Simulation summary

AlB2-type scandium diboride / r2SCAN meta-GGA / phonon resistivity ρ<sub>ph</sub> perpendicular to c at room temperature 8.388 micro-ohm cm / total EPC strength λ 0.317 / electron mean free path (EMFP) at room temperature 13.53 nm; vs experiment: resistivity = 55 μΩ cm (293 K, approximate, read from a figure)
rhombohedral CaRhZn<sub>2</sub> (R3m), same cell size and shape as CaAgZn<sub>2</sub> / DFT (PBEsol) / phonon resistivity ρ<sub>ph</sub> perpendicular to c at room temperature 17.13 micro-ohm cm / phonon-limited resistivity along the c axis at room temperature 46.97 micro-ohm cm / total EPC strength λ 0.452 / electron mean free path (EMFP) at room temperature 6.657 nm
tetragonal TaNb<sub>2</sub>Au<sub>3</sub> (P4/mmm), same cell size and shape as TaNb<sub>2</sub>Rh<sub>3</sub> / r2SCAN meta-GGA / phonon resistivity ρ<sub>ph</sub> perpendicular to c at room temperature 8.845 micro-ohm cm / phonon-limited resistivity along the c axis at room temperature 14.30 micro-ohm cm / total EPC strength λ 0.389 / electron mean free path (EMFP) at room temperature 9.064 nm
rhombohedral Ti<sub>3</sub>Ru<sub>4</sub>Cu (R-3m), same cell size and shape as Ti<sub>3</sub>Ru<sub>4</sub>Al / DFT (PBEsol) / phonon resistivity ρ<sub>ph</sub> perpendicular to c at room temperature 31.85 micro-ohm cm / phonon-limited resistivity along the c axis at room temperature 37.56 micro-ohm cm / total EPC strength λ 0.504 / electron mean free path (EMFP) at room temperature 5.141 nm
ZrRh2Pd (P4/mmm) / r2SCAN meta-GGA / phonon resistivity ρ<sub>ph</sub> perpendicular to c at room temperature 15.01 micro-ohm cm / phonon-limited resistivity along the c axis at room temperature 14.99 micro-ohm cm / total EPC strength λ 0.368 / electron mean free path (EMFP) at room temperature 6.477 nm
CaPd2Ge2 (I4/mmm) / DFT (PBEsol) / phonon resistivity ρ<sub>ph</sub> perpendicular to c at room temperature 27.30 micro-ohm cm / phonon-limited resistivity along the c axis at room temperature 18.55 micro-ohm cm / total EPC strength λ 0.567 / electron mean free path (EMFP) at room temperature 5.220 nm; vs experiment: electron–phonon coupling constant = 0.51 (by McMillan's formula, inverted McMillan formula from Tc and the Debye temperature)
tetragonal WPt (P4/nmm) / r2SCAN meta-GGA / phonon resistivity ρ<sub>ph</sub> perpendicular to c at room temperature 9.789 micro-ohm cm / phonon-limited resistivity along the c axis at room temperature 34.20 micro-ohm cm / total EPC strength λ 0.451 / electron mean free path (EMFP) at room temperature 9.220 nm
bcc molybdenum, biaxial ε<sub>∥</sub> = -0.8%, (111) plane / DFT (PBEsol) / phonon resistivity ρ<sub>ph</sub> perpendicular to c at room temperature 5.098 micro-ohm cm / phonon-limited resistivity along the c axis at room temperature 5.110 micro-ohm cm / total EPC strength λ 0.423 / electron mean free path (EMFP) at room temperature 12.99 nm; vs experiment: unstrained Mo (Im-3m): resistivity = 5.2 μΩ cm (293 K); unstrained Mo (bcc, Im-3m): resistivity = 5.2 μΩ cm (273 K), electron–phonon coupling constant = 0.41
Zr2SnN (R3m), on the lattice of Ti2SnN / DFT (PBEsol) / phonon resistivity ρ<sub>ph</sub> perpendicular to c at room temperature 6.975 micro-ohm cm / phonon-limited resistivity along the c axis at room temperature 25.39 micro-ohm cm / total EPC strength λ 0.292 / electron mean free path (EMFP) at room temperature 13.98 nm
tetragonal AgLaRu<sub>2</sub>Ge<sub>2</sub> (P4mm) / DFT (PBEsol) (remark: doubtful) / phonon resistivity ρ<sub>ph</sub> perpendicular to c at room temperature 53.04 micro-ohm cm / phonon-limited resistivity along the c axis at room temperature 155.0 micro-ohm cm / total EPC strength λ 0.288 / electron mean free path (EMFP) at room temperature 5.807 nm
tetragonal VTa (P4/nmm), same cell size and shape as VW / DFT (PBEsol) / phonon resistivity ρ<sub>ph</sub> perpendicular to c at room temperature 19.83 micro-ohm cm / phonon-limited resistivity along the c axis at room temperature 20.23 micro-ohm cm / total EPC strength λ 1.087 / electron mean free path (EMFP) at room temperature 2.405 nm; vs experiment: unstrained Ta0.5V0.5 (alloy, Im-3m): electron–phonon coupling constant = 0.558 (by McMillan's formula, McMillan formula)
hexagonal TaW<sub>2</sub>VP<sub>4</sub> (P-6m2) / r2SCAN meta-GGA / phonon resistivity ρ<sub>ph</sub> perpendicular to c at room temperature 19.00 micro-ohm cm / total EPC strength λ 0.300 / electron mean free path (EMFP) at room temperature 7.336 nm
tetragonal MoCu<sub>2</sub> (I4/mmm), same cell size and shape as NbCu<sub>2</sub> / DFT (PBEsol) / phonon resistivity ρ<sub>ph</sub> perpendicular to c at room temperature 12.08 micro-ohm cm / phonon-limited resistivity along the c axis at room temperature 24.81 micro-ohm cm / total EPC strength λ 0.513 / electron mean free path (EMFP) at room temperature 5.777 nm
Sr2CuN2 (I4/mmm) / r2SCAN meta-GGA / phonon resistivity ρ<sub>ph</sub> perpendicular to c at room temperature 26.96 micro-ohm cm / phonon-limited resistivity along the c axis at room temperature 71.31 micro-ohm cm / total EPC strength λ 0.198 / electron mean free path (EMFP) at room temperature 6.463 nm
tetragonal Hf<sub>2</sub>MoRu (P4/mmm) / r2SCAN meta-GGA / phonon resistivity ρ<sub>ph</sub> perpendicular to c at room temperature 11.02 micro-ohm cm / phonon-limited resistivity along the c axis at room temperature 12.38 micro-ohm cm / total EPC strength λ 0.461 / electron mean free path (EMFP) at room temperature 7.744 nm
tetragonal NbPt (P4/nmm), same cell size and shape as WPt / DFT (PBEsol) / phonon resistivity ρ<sub>ph</sub> perpendicular to c at room temperature 9.629 micro-ohm cm / phonon-limited resistivity along the c axis at room temperature 15.84 micro-ohm cm / total EPC strength λ 0.347 / electron mean free path (EMFP) at room temperature 9.476 nm